TaAs2 (No. 12); DFT-r2SCAN; net magnetic moment: 0.00 μB/atom
fluorite-type CoSi2 (Fm-3m), (111) surface, no spin; DFT-r2SCAN; work function: 5.24 eV; vs observed: CoSi2 (Fm-3m): work function 4.4 eV (approximate mid-value of reported values)
SnV2O6 (No. 162); PBEsol+DMFT at 600 K, paramagnetic; mass enhancement by DMFT: 2.30; electronic heat capacity coefficient γ by DMFT, per formula unit: 55.7 mJ/(mol K²); largest instantaneous local moment along one axis by DMFT: 1.56 μB; paramagnet's largest lasting local moment along one axis by DMFT: 0.71 μB; paramagnet's gap by DMFT: 0.0 eV
CoRu2 (No. 164); DFT-PBEsol; volume: 12.5 Å³/atom
ScFe (No. 221); DFT-r2SCAN; largest atomic moment: 2.68 μB; magnetisation: 0.51 T; size of the spin polarisation at Fermi level: 64 %
Ga2Ge3Bi5 (P1); r2SCAN+rVV10; net magnetic moment: 0.00 μB/atom
La2Th3 (I4/mmm), (001) surface; r2SCAN+rVV10; work function: 3.00 eV
CrRuO4 (No. 65); r2SCANh; net magnetic moment: 0.00 μB/atom
Zn2Au2O3 (No. 13); DFT-r2SCAN; volume: 13.3 Å³/atom
Rb3SbTe3Se (R3m), (11-20) surface; r2SCAN+rVV10; ionization energy: 3.79 eV
Sr2ScRuO6 (No. 14); DFT-r2SCAN; density: 5.48 g/cm³; energy above competing phases: -70 meV/atom; cohesive energy: 5.87 eV/atom
CsMnBr3 (P63/mmc); r2SCAN+U+rVV10; computed least direct gap: 4.08 eV
Fe2Ru3Al (P4/mmm); DFT-r2SCAN; shear modulus: 126 GPa; Young's modulus: 321 GPa
2H-AgAlO2; an optimally tuned hybrid with spin-orbit coupling; computed band gap: 3.60 eV; vs observed: AgAlO2 (Pna21): band gap 2.95 eV (powder)
AuCrSnTe5 (No. 11); r2SCAN+rVV10; volume: 29.7 Å³/atom
NaLiHgO2 (No. 129); AFQMC on cohesion (with the RPA's size correction); cohesive energy by AFQMC: 3.08 eV per atom; share of the cohesive energy that comes from correlation: 50 %